When BiNb$_{3}$ in P4/nmm, No. 129 is calculated with r2SCAN meta-GGA, the shear modulus is 23 GPa and the Young's modulus is 61 GPa.
We ran r2SCAN meta-GGA on Ba$_{5}$Ge$_{3}$ in I4/mcm, No. 140 and found that its shear modulus is 15 GPa and its Young's modulus is 38 GPa.
We ran r2SCAN meta-GGA on ZrEu$_{4}$N$_{4}$ in C2/c, No. 15 and found that its shear modulus is 60 GPa and its Young's modulus is 146 GPa.
We ran DFT (PBEsol) on Sn$_{9}$IrLiK$_{4}$ in I4mm, No. 107 and found that its shear modulus is 4 GPa and its Young's modulus is 11 GPa.
We ran r2SCAN+rVV10 on MnP-type PtGe in Pnma, No. 62 and found that its shear modulus is 66 GPa and its Young's modulus is 175 GPa.
When Nb$_{2}$Ta$_{7}$NaC$_{9}$ in P1, No. 1 is calculated with r2SCAN meta-GGA, the shear modulus is 182 GPa and the Young's modulus is 438 GPa.
As measured, MgFe2O4 (alloy, Fd-3m) has a shear modulus of 80.1 GPa (ultrasonics at 300 MPa). We ran r2SCAN+U on MgFe2O4 in R-3m and found that its shear modulus is 46 GPa and its Young's modulus is 124 GPa.
We ran r2SCAN meta-GGA on melilite-type Be$_{2}$Y$_{2}$SiO$_{7}$ and found that its shear modulus is 97 GPa and its Young's modulus is 245 GPa.
We ran r2SCAN meta-GGA on YZn2AuO4 in P-3m1 and found that its shear modulus is 35 GPa and its Young's modulus is 97 GPa.
We ran r2SCAN+rVV10 on Sn2Se3 in R-3m and found that its shear modulus is 16 GPa and its Young's modulus is 41 GPa.
When Cu$_{2}$TeSe$_{2}$ in C2, No. 5 is calculated with r2SCAN+rVV10, the shear modulus is 25 GPa and the Young's modulus is 67 GPa.
We ran r2SCAN+rVV10 on Hg$_{7}$MoAs$_{6}$P$_{7}$ in R3, No. 146 and found that its shear modulus is 10 GPa and its Young's modulus is 27 GPa.